{"formula": "γ-Si3N4", "sg": "Fd-3m", "case": "strained +3.6% in shear between [001] and [110]", "xc": "AM05", "calculated band gap [eV]": 2.75, "experiment": "unstrained Si3N4 (c (cubic), Fd-3m): band gap = 4.8 eV"}
{"formula": "NbMoN2", "sg": "P-3m1", "xc": "DFT (PBEsol)", "lattice constant a [Å]": 2.929, "lattice constant c [Å]": 10.90, "density [g/cm³]": 8.893, "mean distance to the nearest neighbour [Å]": 2.160, "shortest distance from Mo to its first shell of neighbours [Å]": 2.142, "longest distance from Mo to its first shell of neighbours [Å]": 2.164}
{"formula": "SnPt2S6", "sg": "P-31m", "case": "+2% biaxial strain in the (0001) plane", "xc": "HSE06@PBE", "calculated smallest direct gap [eV]": 1.310}
{"formula": "Ta5TiN3", "sg": "Cm", "xc": "MACE-MPA-0 (machine-learned potential)", "remark": "without LO-TO splitting", "highest zone-center phonon frequency [cm-1]": 572}
{"formula": "ScSb3SeTe5", "case": "freestanding sheet", "xc": "HSEsol", "calculated band gap [eV]": 1.10}
{"formula": "W3MoSe6Te2", "sg": "Pmm2", "xc": "PBE+D3(BJ)", "lowest optical phonon at the zone centre (negative if imaginary) [cm⁻¹]": 27.24}
{"formula": "SiGe5N8", "sg": "Pm", "xc": "HSE06@PBE", "calculated smallest direct gap [eV]": 3.736}
{"formula": "Cs2S3", "sg": "Cmc21", "case": "+2% biaxial strain in the (010) plane", "xc": "DFT (PBEsol)", "longest distance from S to its first shell of neighbours [Å]": 2.090, "strain normal to the (010) plane [%]": -2.161}
{"formula": "tetragonal BaNi2As2", "sg": "I4/mmm", "case": "+2% uniaxial strain along [001]", "xc": "DFT (PBEsol)", "calculated band gap [eV]": 0.00, "experiment": "unstrained BaNi2As2 (I4/mmm): band gap = 0 eV (metallic, no gap)"}
{"formula": "rhombohedral Bi", "sg": "R-3m", "case": "at 6 GPa", "xc": "DFT (PBE)", "remark": "doubtful", "density of states within about 0.2 eV of the Fermi level [states/eV per atom]": 0.070, "Drude plasma energy (mean over directions) [eV]": 3.230, "Drude plasma energy (in the basal plane) [eV]": 3.653, "resistivity times mean free path, ρλ (mean over directions) [10⁻¹⁶ Ω m²]": 46.02, "resistivity times mean free path, ρλ (in the basal plane) [10⁻¹⁶ Ω m²]": 37.13, "resistivity times mean free path, ρλ (along c) [10⁻¹⁶ Ω m²]": 88.31}
{"formula": "PtPdSi2", "sg": "Cc", "case": "+2% (010) biaxial strain", "xc": "DFT (PBE)", "longest distance from Si to its first shell of neighbours [Å]": 2.959, "strain normal to the (010) plane [%]": -1.839}
{"formula": "ordered Si0.5Ge0.5", "sg": "P3m1", "xc": "PW91", "calculated band gap [eV]": 0.21, "experiment": "Si0.5Ge0.5 (alloy, amorphous): optical gap = 1.43 eV (film, hydrogenated a-Si,Ge:H, about 50 at.% Ge, magnetron sputtered, Tauc plot)"}